First-principles data

Formula  Space group  System  measured  Method  Remark  Result
Ru2VTa  P4/mmm, No. 123  -  -  DFT-PBEsol  without LO-TO splitting  highest-frequency Γ mode without LO–TO splitting 248 cm⁻¹
In3TePS  P3m1, No. 156  -  -  DFT-PBEsol  -  calculated bandgap energy 0.0 eV
AlNiSc2  P4/mmm, No. 123  constrained to the Sc2NiIn lattice  -  DFT (LDA)  doubtful  mean Fermi speed 4.000 10⁵ m/s
CdZnSSe  Cm, No. 8  (001) in-plane biaxial strain of -1%  Cd0.5Zn0.5S0.5Se0.5 (wurtzite, P63mc): band gap 2.45 eV (film, 300 K, optical transmission)  BLYP+D3(BJ)  -  calculated direct band gap 1.165 eV
GaGe2SbSe5  P3m1, No. 156  -  -  rVV10  -  V/N 25 Å3/atom
Rb2CsKAg4S4  C2/m  +1% biaxial strain in the (100) plane  -  DFT-r2SCAN  -  strain energy per atom 1.754 meV/atom; mean in-plane stress σ∥ (positive = tensile) 1.009 GPa
GaHf2N  R-3m, No. 166  -  -  DFT-PBEsol  -  formation energy per atom -1.2 eV/atom
PdNb3  P4/mmm, No. 123  -  -  DFT-r2SCAN  -  product of resistivity and electron mean free path along the c direction 8.124 10⁻¹⁶ Ω m²; total energy with respect to the Pm-3n structure 62.65 meV/atom
ScSn2  Cmcm  -  -  DFT (LDA)  -  calculated bandgap energy 0.0 eV
InZnTi4C2  P-6m2, No. 187  -  -  DFT-HSE06  -  formation energy per atom -0.7 eV/atom
Al2Ga4As5Sb  P3m1, No. 156  -  -  PET-OMat-S (machine-learned potential)  -  elastic stiffness c44 28.61 GPa; ν (Hill average) 0.253; HV (empirical estimate) 5.069 GPa; isotropic aggregate VP 4.686 km/s; polycrystalline shear wave velocity 2.695 km/s; Debye characteristic temperature from elastic data 305.4 K
ScRbC2O6  R-3, No. 148  -  -  DFT-HSE06  -  elastic stiffness c13 32.26 GPa; elastic stiffness c33 36.93 GPa; elastic stiffness c44 13.97 GPa; ν (Hill average) 0.281; isotropic aggregate VP 5.078 km/s; polycrystalline shear wave velocity 2.802 km/s
W2MoTa  Fm-3m, No. 225  -  -  HISS  -  mean Fermi speed 9.238 10⁵ m/s; arithmetic mean of the Voigt and Reuss shear moduli 117.8 GPa; isotropic Young's modulus in the Voigt–Reuss–Hill (VRH) scheme 312.5 GPa; elastic stiffness c11 513.5 GPa; elastic stiffness c12 192.2 GPa; elastic stiffness c44 95.57 GPa
Hf2MoAu  P4/mmm  -  -  DFT-PBEsol  -  formation energy per atom -0.4 eV/atom
Nb2CN  Pmmn, No. 59  -  -  HISS  -  average DOS within approximately ±0.2 eV of the Fermi level 0.337 states/eV per atom
Lu2CaSbN  P4/mmm, No. 123  constrained to the CaLa2SbN lattice  -  DFT-HSE06  -  average DOS within approximately ±0.2 eV of the Fermi level 0.773 states/eV per atom